PBEsol run on InAgTe2 (P-421m) (remark: doubtful) finished: mean density of states in a window of roughly ±0.2 eV centred on E_F = 0.236 states/eV per atom
PBEsol run on HfNbSeSTe2, 2D slab (remark: doubtful: differences from other cells or methods may come from unequal k-meshes, smearings or other settings) finished: mean 2D Young's modulus = 58.17 N/m
SCAN run on Ru2PdNi2Si10 (R3m) (remark: doubtful: it includes the strain energy of another functional's geometry) finished: formation enthalpy = -0.3 eV atom⁻¹
PBEsol run on InGaAlP3 (Imm2) finished: calculated bandgap energy = 1.3 eV
PET-OMat-S (machine-learned potential) run on NbSiC2 (P3m1) finished: elastic stiffness constant C44 = 9.40 GPa, VRH Poisson's ratio = 0.389
rev-vdW-DF2 run on wurtzite CdS (P63mc) finished: calculated lowest direct band-gap energy E_dir = 0.927 eV; vs experiment: band gap 2.42 eV
PBEsol run on PtNiGe2 (Pmc21), -1.2% uniaxial strain along [010] finished: a-axis lattice constant = 3.576 Å, cell parameter along the b axis = 5.902 Å, unit cell dimension c = 5.529 Å, density ρ = 11.36 g cm⁻³, avg. NN distance r_NN = 2.394 Å, shortest Ge nearest-neighbour distance = 2.376 Å
MACE-MPA-0 (machine-learned potential) run on Rb2ScTa2O8 (P4/mmm) (remark: without LO-TO splitting) finished: maximum zone-center phonon frequency (no LO-TO splitting) = 841 1/cm
PBE run on Sr2IrPdO6 (I4/m) finished: formation enthalpy = -1.5 eV atom⁻¹
PET-OMAD-S (machine-learned potential) run on C49 ZrSi2, (001) biaxial strain, ε = +2.4% finished: cell volume per atom = 17 Å³/atom; vs experiment: unstrained ZrSi2 (Cmcm): volume 16.71 Å³/atom (diffraction)
PW91 run on InGa2Sb3 (P3m1) finished: cell volume per atom = 32 Å³/atom
PBE run on Bi2ScAlO6 (P-6m2) finished: cell volume per atom = 14 Å³/atom